When ZnCl2 (P21/c) is measured, the volume is 25.33 Å³/atom (diffraction). According to r2SCAN+rVV10, ZnCl2 (I-42d) (no spin) has a V/N of 24 Å3/atom.